{"formula": "Pt3NiTi2Si2", "sg": "Pm", "xc": "SevenNet-l3i5 (machine-learned potential)", "K_0 [GPa]": 143}
{"formula": "calcium chloride (CaCl₂)", "sg": "R-3m, no. 166", "xc": "rev-vdW-DF2", "K_0 [GPa]": 19}
{"formula": "MgTaO₃", "sg": "Pm-3m, no. 221", "xc": "PBE", "K_0 [GPa]": 195}
{"formula": "scandium aluminate (ScAlO₃)", "sg": "R3c, no. 161", "xc": "MACE-MPA-0 (machine-learned potential)", "K_0 [GPa]": 180, "experimental value": "ScAlO3 (Pnma): bulk modulus 218 GPa (isothermal equation of state from diffraction to 5.2 GPa)"}
{"formula": "ordered AlP₀.₂As₀.₈", "sg": "R3m, no. 160", "xc": "GFN1-xTB (tight binding)", "K_0 [GPa]": 68}
{"formula": "ordered ZnSn₀.₅Ge₀.₅O₃", "sg": "R3, no. 146", "xc": "PBE", "K_0 [GPa]": 179}
{"formula": "LAO (LaAlO₃)", "sg": "Imma, no. 74", "xc": "PBE", "remark": "doubtful: the cell is unstable against strain in DFT", "K_0 [GPa]": 181, "experimental value": "LaAlO3 (R-3c): bulk modulus 190 GPa"}
{"formula": "CoCuAl₂", "sg": "P3m1, no. 156", "xc": "MACE-MPA-0 (machine-learned potential)", "K_0 [GPa]": 124}